Q: What does r2SCAN+D3(BJ)-ATM give for In$_6$N$_3$PAs$_2$ in P31m (at 2 gigapascals)?
A: The near-Fermi-level density of states (DOS, window half-width ≈ 0.4 eV) is 0.123 states/eV per atom.

Q: What does DFT (r2SCAN) give for Fe$_3$Cd in Cmmm (remark: doubtful: the cells may differ in a second way, such as a distortion that only some of them made, so their differences needn't come from the stated change)?
A: The near-Fermi-level density of states (DOS, window half-width ≈ 0.4 eV) is 0.626 states/eV per atom and the spin polarization near the Fermi level is -51.70 %.

Q: What does DFT (PBEsol) give for CrAu$_5$ in Cmmm ((001) plane strained biaxially by -1.5%)?
A: The near-Fermi-level density of states (DOS, window half-width ≈ 0.4 eV) is 0.419 states/eV per atom, the largest normal-mode wavenumber at the simulation cell's Brillouin-zone center is 196.0 cm-1, the largest local spin magnetic moment μ$_{spin}$ is 3.650 μB, the E$_{strained}$ − E$_{unstrained}$ is 2.625 meV atom⁻¹ and the half-trace of the in-plane stress tensor (compression negative) is -1.930 GPa.

Q: What does DFT (LDA) give for Ca$_2$HfZr$_3$Ir$_4$ in C222?
A: The near-Fermi-level density of states (DOS, window half-width ≈ 0.4 eV) is 0.646 states/eV per atom.

Task: estimate the DFT (PBEsol) result for Zr$_3$AlC$_2$ MAX phase.
Answer: near-Fermi-level density of states (DOS, window half-width ≈ 0.4 eV) 0.316 states/eV per atom

Task: estimate the SG4 result for Ba4Ir2Pt2C3N in Fmmm.
Answer: near-Fermi-level density of states (DOS, window half-width ≈ 0.4 eV) 0.407 states/eV per atom

Task: estimate the r2SCAN-L result for Nb$_8$Cu$_2$AlIn in P422.
Answer: near-Fermi-level density of states (DOS, window half-width ≈ 0.4 eV) 0.894 states/eV per atom and alloy formation enthalpy from the I422 parent compounds Nb$_4$CuIn and Nb$_4$CuAl -11.23 meV atom⁻¹

Q: What does HSE06+D3(BJ) give for ZrTi3Te8 in R-3m (-1.5% uniaxial strain along [1-100])?
A: The near-Fermi-level density of states (DOS, window half-width ≈ 0.4 eV) is 0.247 states/eV per atom.

In experiments on CeCuAl3 (I4mm), the ordered moment is 0.28 μB (for Ce, the largest in an amplitude-modulated structure, below 2.7 K, by neutron diffraction, on a single crystal).
Task: estimate the hybrid DFT (HSE06) result for CeCuAl$_3$ in Fmm2.
Answer: near-Fermi-level density of states (DOS, window half-width ≈ 0.4 eV) 0.236 states/eV per atom, spin polarization near the Fermi level -1.00 % and largest local spin magnetic moment μ$_{spin}$ 0.986 μB

Q: What does optB88-vdW give for Cu$_2$GeSeTe$_2$ in Cmc2$_1$?
A: The near-Fermi-level density of states (DOS, window half-width ≈ 0.4 eV) is 0.302 states/eV per atom.

Task: estimate the TPSS result for CGe$_2$Pb$_2$Si$_3$ in C2.
Answer: near-Fermi-level density of states (DOS, window half-width ≈ 0.4 eV) 0.116 states/eV per atom

Q: What does r2SCAN+SOC give for Ti3C2Si in P63/mmc?
A: The near-Fermi-level density of states (DOS, window half-width ≈ 0.4 eV) is 0.303 states/eV per atom.

Task: estimate the HSEsol result for Ti2NbPd in Cmmm.
Answer: near-Fermi-level density of states (DOS, window half-width ≈ 0.4 eV) 0.692 states/eV per atom

Task: estimate the SG4 result for Mg$_4$NbO$_5$ in I4/m.
Answer: near-Fermi-level density of states (DOS, window half-width ≈ 0.4 eV) 0.413 states/eV per atom

Q: What does DFT (r2SCAN) give for La2Au in Pnnm (on the lattice of La2Ir)?
A: The near-Fermi-level density of states (DOS, window half-width ≈ 0.4 eV) is 1.439 states/eV per atom, the polarization-averaged intraband plasma energy is 2.693 eV and the direction-averaged ρλ is 19.93 10⁻¹⁶ Ω m².

Q: What does hybrid DFT (HSE06) give for TaNb$_2$N$_3$ in P6$_3$mc?
A: The near-Fermi-level density of states (DOS, window half-width ≈ 0.4 eV) is 0.214 states/eV per atom.

Task: estimate the rVV10 result for Pt5Se6Te4 in P3m1.
Answer: near-Fermi-level density of states (DOS, window half-width ≈ 0.4 eV) 0.369 states/eV per atom

Q: What does DFT (LDA) give for Ca$_2$ReNi$_2$ in C2/m (in the Ca$_2$MnNi$_2$ lattice)?
A: The near-Fermi-level density of states (DOS, window half-width ≈ 0.4 eV) is 0.923 states/eV per atom.

Task: estimate the WC result for MnV$_2$ in I4$_1$/amd.
Answer: near-Fermi-level density of states (DOS, window half-width ≈ 0.4 eV) 1.083 states/eV per atom, spin polarization near the Fermi level -0.07 % and largest local spin magnetic moment μ$_{spin}$ 2.554 μB

Task: estimate the DFT (PBEsol) result for ZrTi2CuCd2 in I4/mmm.
Answer: near-Fermi-level density of states (DOS, window half-width ≈ 0.4 eV) 1.122 states/eV per atom, spin polarization near the Fermi level -3.08 % and largest local spin magnetic moment μ$_{spin}$ 0.646 μB

Q: What does DFT (LDA) give for HfTiNi2W2 in Imm2?
A: The near-Fermi-level density of states (DOS, window half-width ≈ 0.4 eV) is 1.202 states/eV per atom.

Q: What does DFT (r2SCAN) give for VCu$_3$Zn$_2$ in P4/mmm?
A: The near-Fermi-level density of states (DOS, window half-width ≈ 0.4 eV) is 0.502 states/eV per atom and the largest normal-mode wavenumber at the simulation cell's Brillouin-zone center is 263.6 cm-1.

Q: What does r2SCAN+SOC give for MoNb5N6 in P-6m2?
A: The near-Fermi-level density of states (DOS, window half-width ≈ 0.4 eV) is 0.262 states/eV per atom.

Task: estimate the DFT (r2SCAN) result for Zr$_4$NbV$_3$W$_4$ in P2/m.
Answer: near-Fermi-level density of states (DOS, window half-width ≈ 0.4 eV) 1.138 states/eV per atom, largest normal-mode wavenumber at the simulation cell's Brillouin-zone center 305.2 cm-1 and alloy formation enthalpy from the Imma parent compounds ZrNbW and ZrVW 2.052 meV atom⁻¹